First-principles data

Calculations on Sr2PCl (space group R-3m) with r2SCAN+rVV10 yield a bulk modulus of 36 GPa.

With B3LYP, we obtain for Ruddlesden-Popper Ba2PbO4 (space group I4/mmm) a theoretical least direct gap of 3.26 eV, a theoretical band gap with spin-orbit coupling of 2.64 eV, a density of 7.09 g/cm³ and an energy above competing phases of -25 meV/atom. In experiments on it, the band gap is 1.45 eV (powder, diffuse reflectance) and the density is 7.34 g/cm³ (tetragonal).

Calculations on Sc2SiTe4 (space group C2/m) with hybrid DFT (HSE06) yield a theoretical least direct gap of 0.99 eV.

With r2SCAN+rVV10, we obtain for CrOF (space group Pmmn) a bulk modulus of 84 GPa.

Calculations on the (10-1) Ba2SiTe4 surface (space group P21/m) with r2SCAN+rVV10 yield a surface energy of 0.3 J/m².

Calculations on Nb9O21(AsO4) (space group C2) with DD-r2SCANH with spin-orbit coupling yield an excess of the least direct gap over the band gap by DD-r2SCANH of 0.11 eV.

With r2SCAN+rVV10, we obtain for ordered MgTe0.75Se0.25 (space group P-4m2) a static dielectric constant of 7.

Calculations on the (100) Ga5As3S3 surface (space group Pmm2) with r2SCAN+rVV10 yield a surface energy of 0.7 J/m².

With HSE06 with spin-orbit coupling, we obtain for bismuth copper oxide (BiCuO2) (space group P21/m) a valley splitting of the valence edge in HSE06 of 0.000 meV, a share of Rashba's pattern in the conduction edge's spins in HSE06 of 0.00 % and a share of Rashba's pattern in the valence edge's spins in HSE06 of 0.00 %.

With DFT (r2SCAN), we obtain for Zr4C3O (space group Cmmm) a shear modulus of 163 GPa and a Young's modulus of 395 GPa.

Calculations on the (101) surface of AlOF (space group Pnma) with r2SCAN+rVV10 yield an ionization energy of 9.4 eV.

With DFT (r2SCAN), we obtain for copper aluminum tin sulfide (CuAlSnS4) (space group Imma) a bulk modulus of 87 GPa.

Calculations on the (106) surface plane of Mn-Fe-Al compound MnFe5Al6 (space group P4/mmm) with DFT (r2SCAN) yield a surface energy of 1.6 J/m².

Calculations on orthorhombic Cu2GeSe3 (space group Imm2) with DFT (r2SCAN) yield a shear modulus of 29 GPa and a Young's modulus of 76 GPa.

With DFT (r2SCAN), we obtain for ordered Mg0.2Zn0.8Se (space group P3m1) a lattice thermal conductivity along c at 300 K by the Boltzmann equation in r2SCAN of 9.01 W/(m K).

With hybrid DFT (HSE06), we obtain for α-LiNH2 (space group I-4) a theoretical band gap of 4.9 eV.

Calculations on the (001) Y5BS4 surface (space group I4/m) with DFT (r2SCAN) yield a work function of 2.5 eV.

Calculations on cubic BaNbO3 with DFT (r2SCAN) yield a root-mean-square Fermi velocity of 6.82 10⁵ m/s.

Calculations on PrPd3Sb2 (space group C2/m) with r2SCAN, from the optical spectrum yield a plasma energy of the free electrons of 2.73 eV.

Calculations on α-CuAlCl4 with r2SCAN+rVV10 yield a density of 2.75 g/cm³, an energy above competing phases of 6 meV/atom and a cohesive energy of 3.63 eV/atom.

With DFT (r2SCAN), we obtain for zinc hafnium oxide (ZnHfO3) (space group R-3c) a magnetic moment of 0.0 μB per atom.

Calculations on hafnium niobium nitride (HfNbN2) (space group P4/mmm) with DFT (r2SCAN) yield a magnetic moment of 0.0 μB per atom.

With DFT (r2SCAN), we obtain for Ba2CrNbO6 (space group P63/mmc) a magnetic moment of 0.0 μB per atom.

Calculations on the (10-18) surface plane of Sc-Cu-Ga compound Sc3Cu2Ga (space group P-3m1) with DFT (r2SCAN) yield a surface energy of 1.5 J/m².

With DFT (r2SCAN), we obtain for actinium manganese oxide (Ac2MnO5) (space group Pnma) a free path beyond which half of the heat is carried at 300 K by the Boltzmann equation in r2SCAN of 8.4 nm and a share of the heat-carrying phonons' scattering that is by four-phonon collisions at 300 K by the Boltzmann equation in r2SCAN of 10.7 %.

With HSE06+D3, we obtain for CuP2 (space group P21/c) a formation energy of -0.2 eV per atom. In the lab, it shows a formation enthalpy of -29 kcal/mol, or -0.419 eV/atom (298 K).

With r2SCAN+U, with HSE06's ε∞, we obtain for manganese uranium oxide (MnUO4) (space group Imma) a highest vibration at Γ, with the longitudinal shift of 775 cm⁻¹ and a static birefringence of 1.31.

Calculations on Nd3SbO3 (space group C2/m) with r2SCAN+rVV10 yield a density of 6.89 g/cm³ and an energy above competing phases of 21 meV/atom.

Calculations on Ta5Si3N (space group P63/mcm) with DFT (PBEsol) yield a density of 13.07 g/cm³, an energy above competing phases of 18 meV/atom and a states at Fermi level of 0.35 per eV per atom.

With Boltzmann equation in the hybrid HSE06, we obtain for yttrium beryllium oxide (Y2BeO4) (space group Pnma) a share of the lattice thermal conductivity that is tunnelling between modes at 300 K by the Boltzmann equation in HSE06 of 12.74 %, a ratio of the best direction's lattice thermal conductivity to the worst's at 300 K by the Boltzmann equation in HSE06 of 1.46, a lattice thermal conductivity in its worst direction at 300 K by the Boltzmann equation in HSE06 of 3.58 W/(m K), a mean width of the phonons, as a share of their frequency, in HSE06 at 300 K of 4.2 % and a mean lattice thermal conductivity at 300 K by the Boltzmann equation in HSE06 of 4.15 W/(m K).

Calculations on the (100) surface plane of Ca-Cu compound Ca4Cu (space group C2/m) with DFT (r2SCAN) yield a work function of 2.9 eV.

Calculations on cubic SnO2 (space group Pa-3) with hybrid DFT (HSE06) yield a theoretical band gap of 2.6 eV. Experiment gives SnO2 (P42/mnm) a band gap of 3.5 eV (approximate).